Measurements on unstrained BAs (zinc blende, F-43m) find a smallest direct gap of 4.12 eV (300 K, spectroscopic ellipsometry).
Task: estimate the BEEF-vdW result for wurtzite boron arsenide (-0.5% (10-10) biaxial strain).
Answer: calculated E_g (direct) 2.039 eV

Task: estimate the PET-OMAD-S+D3(BJ) (machine-learned potential) result for GaInTeS2 (Cmc21, No. 36).
Answer: incompressibility 41 GPa

Q: What does DFT (r2SCAN) give for GaMoNbSc (P4mm, No. 99) (-0.5% (110) biaxial strain)?
A: The near-Fermi-level density of states (DOS, window half-width ≈ 0.2 eV) is 0.649 states/eV per atom, the average Fermi velocity is 3.369 10⁵ m/s, the energy difference ΔE with respect to the unstrained lattice is 0.553 meV/atom and the average in-plane stress (tensile positive) is -1.014 GPa.

Task: estimate the PBEsol+D3(BJ) result for ZnCaAsI (R-3m, No. 166).
Answer: V/N 25.0 A^3/atom

Task: estimate the PET-MAD-S 1.6 (machine-learned potential) result for Hg4S3Se (I4/mmm).
Answer: G_VRH 16.91 GPa, VRH-averaged elastic modulus E 46.85 GPa, elastic modulus C11 79.42 GPa, elastic modulus C12 61.15 GPa, elastic modulus C13 61.37 GPa and elastic modulus C33 89.22 GPa

Q: What does DFT (r2SCAN) give for MnCuYGe2 (I-4m2, No. 119) (uniaxially strained by -1.5% along [110]) (remark: without LO-TO splitting)?
A: The top zone-centre optical mode is 262 cm⁻¹.

Q: What does DFT-PBEsol give for SrKSb (P63/mmc, No. 194)?
A: The hole eff. mass (directional harmonic avg.) is 0.138 m_0, the G_VRH is 17.58 GPa, the VRH-averaged elastic modulus E is 43.31 GPa, the elastic modulus C11 is 52.22 GPa and the elastic modulus C12 is 22.74 GPa.

Q: What does DFT (r2SCAN) give for Cd3Se2Te (Imm2, No. 44)?
A: The calculated band gap E_g is 0.91 eV.

Task: estimate the HSEsol result for SbTe (I4/mmm, No. 139).
Answer: calculated band gap E_g 0.00 eV

Task: estimate the hybrid DFT (HSE06) result for SnAuBa (P63/mmc, No. 194) (+1.5% biaxial strain parallel to (11-20), zero out-of-plane strain) (remark: without LO-TO splitting).
Answer: top zone-centre optical mode 139 cm⁻¹

When Li6PO5Br (F-43m) is measured, a = 8.297 Å (X-ray diffraction).
Task: estimate the hybrid DFT (HSE06) result for oxide argyrodite Li6PO5Br.
Answer: cell length a 8.275 Å, ρ 2.726 g/cm³ and mean nearest-neighbor separation 1.855 Å

Task: estimate the r2SCAN-L result for Al5NiHf (P4/mmm, No. 123).
Answer: near-Fermi-level density of states (DOS, window half-width ≈ 0.2 eV) 0.332 states/eV per atom

In experiments on Si3N4 (P63/m), the highest zone-centre phonon is 1047 cm⁻¹ (Raman).
Q: What does PET-OMAD-S (machine-learned potential) give for β-silicon nitride (P63/m, No. 176) (remark: without LO-TO splitting)?
A: The top zone-centre optical mode is 1027 cm⁻¹.

In the lab, unstrained GeS (orthorhombic layered alpha-GeS, Pnma) shows a band gap of 1.69 eV (0 K, optical absorption).
Q: What does r2SCAN+rVV10 give for orthorhombic germanium monosulfide (+1.6% strain along [001], no Poisson relaxation)?
A: The calculated band gap E_g is 1.35 eV.

Task: estimate the hybrid DFT (HSE06) result for NaAgPo (P4/nmm) (remark: doubtful: the gap is so narrow that the bands may be inverted).
Answer: hole eff. mass (directional harmonic avg.) 0.081 m_0

Q: What does PET-MAD-S 1.6 (machine-learned potential) give for Bi2TlIn (I-42d, No. 122)?
A: The elastic modulus C44 is 18.52 GPa, the ν_H is 0.339, the polycrystalline longitudinal sound velocity is 2.595 km s⁻¹, the polycrystalline transverse sound velocity is 1.281 km s⁻¹ and the elastic Debye temperature θ_D is 125.6 K.